Within SCAN, a neutral F interstitial in trigonal ordered MoS<sub>1.5</sub>Se<sub>0.5</sub> (P3m1) (24-atom cell, μ<sub>i</sub> = μ<sub>i</sub>(pure element)) (remark: doubtful: it includes the strain energy of another functional's geometry) is found to have a defect formation energy of -0.35 eV.
A 2D sheet of HAlS<sub>2</sub> was studied in PET-OMat-S (machine-learned potential), where its mean 2D Young's modulus equals 74.17 N/m.
Within PBE+D3(BJ), a neutral Se-on-In antisite (site 3 of 4) in In4TeSe2S (P3m1) (32-atom cell) is found to have a mean outward relaxation of the nearest neighbours around the defect of 0.219 angstrom and a maximum host-atom displacement of 1.552 angstrom.
Within PBEsol, a neutral native O interstitial in tetragonal TiZrHfGeO<sub>8</sub> (I-4) (24-atom supercell) is found to have a maximum host-atom displacement of 0.695 angstrom.
the trigonal ordered In<sub>0.5</sub>Ga<sub>0.5</sub>Sb (11-20) surface (P3m1) (6.7 Å thin film) was studied in PBEsol, where its ionization potential (IP) equals 4.92 eV.
the cubic Co (111) surface (Fm-3m) (4.0 Å thin film) was studied in revPBE, where its density of states N(E) averaged over approximately E<sub>F</sub> ± 0.2 eV equals 0.740 states/eV per atom, its spin polarization around the Fermi energy equals -58.30 % and its highest spin magnetic moment among all atomic sites equals 1.679 Bohr magnetons.
the orthorhombic ordered W<sub>0.5</sub>Mo<sub>0.5</sub> (010) surface (Cmmm) (9.0 Å thin film) was studied in r2SCAN+rVV10, where its work function φ equals 4.88 eV.
Within PBE+D3(BJ), Fe at the vanadium position in hexagonal VMoS<sub>4</sub> (P-6m2) (1 of 4 replaced) is found to have a density of states N(E) averaged over approximately E<sub>F</sub> ± 0.4 eV of 0.157 states/eV per atom, a spin polarization around the Fermi energy of -4.20 %, a total spin moment m<sub>s</sub> of the cell of 0.338 Bohr magnetons and a highest spin magnetic moment among all atomic sites of 0.131 Bohr magnetons.
Au at the Pt position (next to 9 Pt and 3 Ru) in hexagonal Pt<sub>3</sub>Ru<sub>5</sub> (P-6m2) (8.33% Au doping) was studied in r2SCAN+rVV10, where its density of states N(E) averaged over approximately E<sub>F</sub> ± 0.4 eV equals 0.971 states/eV per atom.
A neutral W monovacancy in trigonal WNbS<sub>3</sub>Te (P3m1) (24-atom cell, μ<sub>i</sub> = μ<sub>i</sub>(pure element)) was studied in PET-OMat-S (machine-learned potential) (remark: doubtful: it includes the strain energy of another functional's geometry), where its defect formation energy equals 5.73 eV.
Within LDA, triclinic Ga<sub>2</sub>In<sub>4</sub>As<sub>3</sub>P<sub>3</sub> (P1) is found to have an average volume per atom of 24.3 Å³/atom.
Within rigid-ion Morse (force field), trigonal SnZr<sub>2</sub>SrBa<sub>2</sub>O<sub>9</sub> (P3m1) is found to have a B<sub>0</sub> of 170 GPa.
Within r²SCAN, Be at the B position in hexagonal InBaBO<sub>3</sub>F<sub>2</sub> (P-62c) (1 of 6 replaced) (remark: doubtful: it includes the strain energy of another functional's geometry) is found to have a substitutional energy of 3.48 eV.
Within SCAN, As substituting for Ge (site 2 of 2) in GeSi6 (Cm) (1 in 6) (remark: doubtful: it includes the strain energy of another functional's geometry) is found to have a substitutional energy of 0.60 eV.
A 2D sheet of rhombohedral CdCl<sub>2</sub> (R-3m) (1 ML) was studied in PBE0@PBE, where its calculated electronic band gap equals 6.03 eV. Experiment gives bulk CdCl2 (R-3m) a band gap of 6.4 eV (single crystal, near-normal-incidence reflectance).
the L10 FeNi (110) surface (P4/mmm) (3.5 Å thin film) was studied in PBEsol, where its E<sub>surf</sub> equals 2.73 J/m^2.
Within r2SCAN+D3(BJ), a 2D sheet of O1-CoO<sub>2</sub> (P-3m1) (2-layer) is found to have a work function φ of 8.08 eV.
Within PET-MAD-S 1.6 (machine-learned potential), the zinc-blende ZnS (110) surface (F-43m) (3.8 Å thin film) is found to have an E<sub>surf</sub> of 0.45 J/m^2.
Within PBEsol, the tetragonal IrLaGe<sub>3</sub> (100) surface (I4mm) (8.9 Å thin film) is found to have a calculated electronic band gap of 0.00 eV. Experimentally, bulk IrLaGe3 (I4mm) has a band gap of 0 eV (a metal, no gap).
rhombohedral ordered Ga<sub>0.5</sub>Al<sub>0.5</sub>P (R3m) was studied in PET-OMat-S (machine-learned potential), where its E<sub>form</sub> equals -0.52 eV atom⁻¹.
Within PBE, rhombohedral HfTi<sub>3</sub>CN<sub>3</sub> (R3m) is found to have a unit-cell edge length a of 3.086 angstrom and a length of lattice vector c of 30.05 angstrom.
the rhombohedral SnPbSe<sub>2</sub> (11-20) surface (R-3m) (4.3 Å thin film) was studied in HSE03, where its ionization potential (IP) equals 5.00 eV.
monoclinic ordered In<sub>0.8</sub>Ga<sub>0.2</sub>Sb (Cm) was studied in RPBE, where its density of states N(E) averaged over approximately E<sub>F</sub> ± 0.4 eV equals 0.027 states/eV per atom.
Within RPBE, a 2D sheet of trigonal MoSeTe (P-3m1) (2-layer) is found to have an ionization potential (IP) of 3.97 eV.
the orthorhombic ordered Sn<sub>0.5</sub>Si<sub>0.5</sub>O<sub>2</sub> (010) surface (Cmmm) (9.6 Å thin film) was studied in PW91, where its ionization potential (IP) equals 6.94 eV.
A 2D sheet of hexagonal MoSSe (P6<sub>3</sub>mc) (1 ML) was studied in AM05 (remark: doubtful), where its ionization potential (IP) equals 5.20 eV.
Within PBE, monoclinic AuKO<sub>2</sub> (P2<sub>1</sub>/c) is found to have a hole effective mass (harmonic mean over directions) of 1.492 m_e, a polycrystalline shear modulus in the Voigt-Reuss-Hill approximation of 26.35 GPa, an E<sub>VRH</sub> of 69.22 GPa, an ω<sub>max</sub>(Γ) of the simulation cell of 545.4 cm-1, a ν (Hill average) of 0.314 and a polycrystalline P-wave velocity of 3.788 km s⁻¹.
Within LAK, monoclinic ordered TiSi<sub>0.5</sub>Ge<sub>1.5</sub> (P2/c) is found to have an average volume per atom of 15.7 Å³/atom.
Within PBEsol, the (100) surface of Zr2Ga (I4/mcm) (9.9 Å film) is found to have a work function φ of 3.19 eV.
Within RPBE, Sb at the S position in greenockite (CdS) (1 of 18 replaced) is found to have a substitutional energy of 2.83 eV.
Within PBEsol, monoclinic Sn<sub>4</sub>Tl<sub>2</sub>AgCuP<sub>8</sub> (C2) is found to have an E<sub>mix</sub> (ref. CuTlSn<sub>2</sub>P<sub>4</sub> and AgTlSn<sub>2</sub>P<sub>4</sub>, both I-4) of 3.866 meV atom⁻¹.
Within r2SCAN+D3(BJ), a sheet of NbWS2Te2 (Cm) (1 layer) (remark: doubtful) is found to have a work function φ of 4.90 eV.